Computed values

| Crystal | Space group | Case | experiment | Method | Remark | Result |
|---|---|---|---|---|---|---|
| RaN<sub>2</sub> | C2/c | - | - | DFT-r2SCAN | - | electronic density of states near the Fermi level (within about 0.2 eV) 0.531 states/eV per atom |
| Y<sub>3</sub>Ru<sub>2</sub>Zn | P4/mmm | - | - | DFT-r2SCAN | - | room-temperature resistivity 17.1 μΩ-cm |
| MgScAg<sub>2</sub> | Fm-3m | fixed MgScCu<sub>2</sub> cell | - | DFT-PBEsol | - | e-ph coupling constant 0.272; average distance an electron travels between collisions at 300 K 9.498 nm |
| ZnMoN<sub>2</sub> | P6<sub>3</sub>/mmc | (0001) plane strained biaxially by -0.5% | - | DFT (LDA) | - | E<sub>strained</sub> − E<sub>unstrained</sub> 1.030 meV per atom; average of the two in-plane principal stresses (tension taken as positive) -3.495 GPa |
| orthorhombic dicadmium stannate | - | [001] axis strained uniaxially by +0.75% | - | DFT-HSE06 | - | calculated band gap 2.04 eV |
| SrAuCuGe<sub>2</sub> | I-4m2 | (001) plane strained biaxially by +0.75% | - | DFT-PBEsol | - | lowest Γ-point phonon frequency excluding acoustic modes (imaginary reported as negative) 17.56 cm^-1 |
| Ni<sub>4</sub>MnCu<sub>3</sub> | Fmm2 | - | - | r²SCAN+rVV10 | - | electronic density of states near the Fermi level (within about 0.4 eV) 0.756 states/eV per atom; spin polarization around the Fermi energy -55.92 %; largest atomic spin magnetic moment 3.768 μ_B |
| BeZn<sub>3</sub>STe<sub>3</sub> | R3m | - | - | DFT-PBEsol | - | direction-averaged hole mass m<sub>h</sub> (harmonic mean) 0.299 m₀; G<sub>VRH</sub> 29.20 GPa; aggregate Young's modulus Y (VRH) 75.00 GPa; elastic stiffness c11 103.5 GPa; elastic stiffness c12 40.01 GPa |
| gamma-TiCu | - | (100) plane strained biaxially by +1.2% | - | EAM (force field) | - | E<sub>strained</sub> − E<sub>unstrained</sub> 0.615 meV per atom; average of the two in-plane principal stresses (tension taken as positive) 0.614 GPa |
| Lu2Si2O7 | C2/m | at 12 GPa | - | DFT-r2SCAN | - | ε(0) 8.5 |
| Lu<sub>2</sub>S<sub>2</sub>Te | P-3m1 | - | - | DFT-HSE06 | - | calculated band gap 2.24 eV |
| RbIn4I5 | I4/m | - | - | DFT (LDA) | - | direction-averaged hole mass m<sub>h</sub> (harmonic mean) 0.405 m₀ |
| ZnPbO<sub>3</sub> | R32 | - | - | DFT-PBEsol | - | atomic volume 12.3 Å³ per atom |
| PbB<sub>2</sub>O<sub>3</sub>F<sub>2</sub> | P31m | - | - | HSE06+BSE | - | E<sub>b</sub> (lowest direct exciton) 0.960 eV; lowest optically allowed excitonic transition energy 6.039 eV; refractive index at 589 nm including excitonic effects 1.885 |
| chalcopyrite copper indium selenide | - | under 4 GPa | CuInSe2 (chalcopyrite, I-42d) at ambient pressure: thermal conductivity 3.7 W/(m K) (300 K), thermal conductivity 0.086 W/(cm K) | PET-OMat-S (machine-learned potential) | - | isotropic average of the lattice thermal conductivity tensor at 300 K 4.808 W/m-K; phonon thermal conductivity κ<sub>ph</sub> in the plane normal to c at 300 K 4.812 W/m-K; phonon thermal conductivity along the c-axis at 300 K 4.801 W/m-K; average lattice thermal conductivity of the isotopically pure crystal at 300 K 4.853 W/m-K |
| Na3ReO4 | I-42m | - | - | r²SCAN+D3(BJ) | - | atomic volume 13.6 Å³ per atom |
| NbCoGe | F-43m | - | - | PBEsol+DMFT | - | maximum PM-phase persistent d-shell moment 0.038 μ_B; largest instantaneous d-shell magnetic moment 1.717 μ_B |
| PtCo<sub>3</sub>Ge<sub>2</sub> | P4mm | - | - | DFT-HSE06 | - | magnetization M 0.85 μB/atom |
| BaAgBi | P6<sub>3</sub>/mmc | - | - | PET-OMAD-S (machine-learned potential) | without LO-TO splitting | ω<sub>max</sub>(Γ) 129 cm^-1 |
| BaRuRhP<sub>2</sub> | I-4m2 | - | - | rVV10 | - | atomic volume 20.5 Å³ per atom |
| D022 niobium trialuminide | - | - | - | DFT (LDA) | - | atomic volume 15.4 Å³ per atom |
| Pb<sub>2</sub>GeSeTe<sub>2</sub> | Imm2 | - | - | DD-r²SCANH | - | calculated smallest direct gap 0.978 eV |
| Sr<sub>2</sub>AgGa | Amm2 | - | - | BEEF-vdW | doubtful: it relaxed to a cell whose proportions differ from the given one's by over 8% | electronic density of states near the Fermi level (within about 0.2 eV) 0.871 states/eV per atom; Fermi-surface average of v<sub>F</sub> 3.611 10⁵ m/s |
| Mg2PbSiSb4 | I-4 | -1.6% biaxial strain in the (001) plane | - | DFT-PBEsol | without LO-TO splitting | ω<sub>max</sub>(Γ) 327 cm^-1 |
| magnesium tetraphosphide | P2<sub>1</sub>/c | - | volume 19.46 Å³/atom (diffraction) | DFT-PBEsol | - | atomic volume 19.3 Å³ per atom |
| In<sub>4</sub>N<sub>3</sub>P | P-43m | - | - | DFT-HSE06 | - | calculated band gap 0.00 eV |
| Sb<sub>2</sub>OSTe | C2/m | - | - | r²SCAN+D3(BJ) | - | CBM effective mass 0.25 m₀ |
| Zr<sub>2</sub>TiCu | P4/mmm | under biaxial strain of +3% in the (100) plane, other dimensions fixed | - | DFT-HSE06 | - | electronic density of states near the Fermi level (within about 0.2 eV) 0.568 states/eV per atom; Fermi-surface average of v<sub>F</sub> 3.227 10⁵ m/s; E<sub>strained</sub> − E<sub>unstrained</sub> 24.54 meV per atom; average of the two in-plane principal stresses (tension taken as positive) 6.650 GPa |
| CsRb<sub>3</sub>Tl<sub>2</sub>In<sub>2</sub>Te<sub>4</sub> | Pm | - | - | evGW0@r²SCAN | - | calculated band gap 1.94 eV |
| rhombohedral nickel(III) fluoride | R-3c | - | - | AM05 | - | magnetization M 0.25 μB/atom |
| TaTiCo | Ima2 | - | - | rVV10 | - | atomic volume 15.3 Å³ per atom |
| La<sub>2</sub>PdZn | Amm2 | - | - | HSEsol | - | calculated band gap 0.00 eV |